Compound & Symmetry & System & lab value & Theory & Remark & Result \\
\hline
GaB$_2$P$_3$ & No. 156 & - & - & DFT-r2SCAN & - & calculated lowest direct band-gap energy E$_{dir}$ 1.530 eV \\
KHF$_2$ & No. 166 & - & KHF2 (I4/mcm): volume 13.68 Å³/atom (diffraction) & optPBE-vdW & - & cell volume per atom 17.4 Å³/atom \\
FeB & No. 187 & +1.5% biaxial strain in the (11-20) plane & - & DFT-HSE06 & without LO-TO splitting & highest Γ-point phonon frequency 619 1/cm \\
BeZn$_2$S$_2$Se & No. 156 & - & - & M11-L & - & effective mass of electrons 0.20 m_0 \\
tetragonal Zn4CsP3 & P4/mmm, no. 123 & - & - & PBEsol+D3(BJ) & - & formation enthalpy -0.28 eV/atom \\
CuBTeSe & No. 9 & - & - & DFT-r2SCAN & without LO-TO splitting & highest Γ-point phonon frequency 548 1/cm \\
ZrS$_2$ & No. 36 & - & - & rVV10 & - & cell volume per atom 23.4 Å³/atom \\
LiBiS$_2$ & No. 166 & -1.5% biaxial strain in the (0001) plane & - & DFT-PBEsol & - & total (electronic + ionic) dielectric constant 56.2 \\